Crystal & Space group & Case & Method & Remark & Cell volume per atom [Å³/atom] & experimental value \\
\hline
S2Zr & I4_1/amd & - & PBEsol & - & 23.0 & - \\
Cs4GaNbBr12 & R-3m & -0.5% uniaxial strain along [1-100] & PBE & - & 39.2 & - \\
CuRuTiW & P4mm & - & RPBE & - & 14.8 & - \\
InGaSeTe & Fmmm & - & PBEsol & - & 26.8 & - \\
ordered W0.5Mo0.5SSe & P3m1 & -1.5% biaxial strain in the (0001) plane & PET-MAD-S 1.6+D3(BJ) (machine-learned potential) & - & 18.7 & - \\
CdZnSn2Sb4 & Fmm2 & - & PBE & - & 34.3 & - \\
cubic AsGa & - & -0.75% biaxial strain in the (110) plane & LDA & - & 22.0 & unstrained AsGa (F-43m): volume = 22.59 Å³/atom (diffraction) \\
Se2SnZn & Pm & - & PBEsol & - & 25.7 & - \\
CoF6RhTl & P4_2nm & - & PBE+U & - & 15.3 & - \\
AuCuSn2 & P-31m & - & PET-OMat-S (machine-learned potential) & - & 21.8 & - \\
SnO2 & R32 & - & PBE+D3 & - & 26.3 & SnO2 (P42/mnm): volume = 11.92 Å³/atom (diffraction) \\
CaPbSn2O6 & Pmm2 & - & PBE+D3(BJ) & - & 13.9 & - \\
GeMnPt & P6_3/mmc & - & PET-OMat-S (machine-learned potential) & - & 15.4 & - \\
Ni5Pd3 & I4/mmm & -0.5% biaxial strain in the (001) plane & MACE-MPA-0 (machine-learned potential) & - & 12.7 & - \\
Ga2AlNAs2 & Cm & - & PET-OMat-S (machine-learned potential) & - & 18.8 & - \\
NiPt & R-3m & - & PBE & - & 13.6 & - \\
O3TiV & R-3 & +2% biaxial strain in the (0001) plane & SevenNet-0 (machine-learned potential) & not the ground state & 11.1 & - \\
F2HNa3 & C2/m & - & PET-OMAD-S (machine-learned potential) & - & 12.9 & - \\
GaInO3 & P63/mmc & - & PBE & - & 12.0 & volume = 11.42 Å³/atom (diffraction) \\
Cs2I6Sn & Fm-3m & - & MACE-MPA-0 (machine-learned potential) & - & 48.2 & volume = 43.67 Å³/atom (293 K, diffraction) \\
ordered Cd0.5Hg0.5S0.5Te0.5 & P3m1 & - & PBE & - & 31.8 & - \\
Ge2PbSi & P3m1 & -1.6% biaxial strain in the (0001) plane & PET-OMAD-S (machine-learned potential) & - & 25.5 & - \\
N2ScY & P4/mmm & -4.5% uniaxial strain along [100] & PET-OMat-S (machine-learned potential) & - & 12.9 & - \\
Ca2Cl3Br & P3m1 & - & PBE+D4 & - & 28.7 & - \\